| Formula | Space group | System | Functional | Remark | Result | experimental value |
|---|---|---|---|---|---|---|
| ZnTe | #181 | substitutional Sn on the Te site (Sn_Te), 1 of 12 replaced | HSE12 | doubtful | calculated widest gap near the Fermi level 0.782 eV; calculated gap between filled and empty levels 0.000 eV; net spin moment of the cell 0.500 μB; largest spin moment on one atom 0.094 μB | undoped ZnTe (phase not stated): band gap = 2.26 eV (300 K, direct; zincblende and wurtzite not distinguished) |
| Al₄PAsSb₂ | #160 | - | DFT (r2SCAN) | - | calculated widest gap near the Fermi level 0.878 eV; calculated gap between filled and empty levels 0.878 eV | - |
| Sr4Hf3TiO12 | P-1 | As substituting for O (site 5 of 6), 1 in 24 | hybrid DFT (HSE06) | doubtful | calculated widest gap near the Fermi level 1.774 eV | - |
| Na₂NbVS₄ | #187 | neutral missing S atom (Va_S) (6-fold site), 32 atoms per supercell | hybrid DFT (HSE06) | doubtful: a missing or small moment may come from starting with too little spin, or none | calculated widest gap near the Fermi level 0.313 eV; calculated gap between filled and empty levels 0.313 eV | - |
| Th3P4-type Th₃Sb₄ | - | - | hybrid DFT (HSE06) | - | calculated widest gap near the Fermi level 0.239 eV; calculated gap between filled and empty levels 0.239 eV | - |
| ScCr2AlO6 | R3 | neutral Sc interstitial, 40-atom cell | PBE0 | - | calculated widest gap near the Fermi level 1.639 eV; calculated gap between filled and empty levels 0.879 eV; net spin moment of the cell 21 μB; largest spin moment on one atom 2.469 μB | - |
| In₂Ga₂PAs₃ | #6 | substitutional Mg on the Ga site (Mg_Ga) (next to 3 As and 1 P), doped with 12.5% magnesium | rSCAN | - | calculated widest gap near the Fermi level 0.590 eV; calculated gap between filled and empty levels 0.000 eV | - |
| Sr2SnO4 | P42/ncm | Ti substituting for Sn, 1 in 4 | r²SCAN0 | - | calculated widest gap near the Fermi level 6.092 eV; calculated gap between filled and empty levels 6.092 eV | undoped Sr2SnO4 (Cmce): optical gap = 4.6 eV (roughly, at an unstated temperature, by optical absorption) |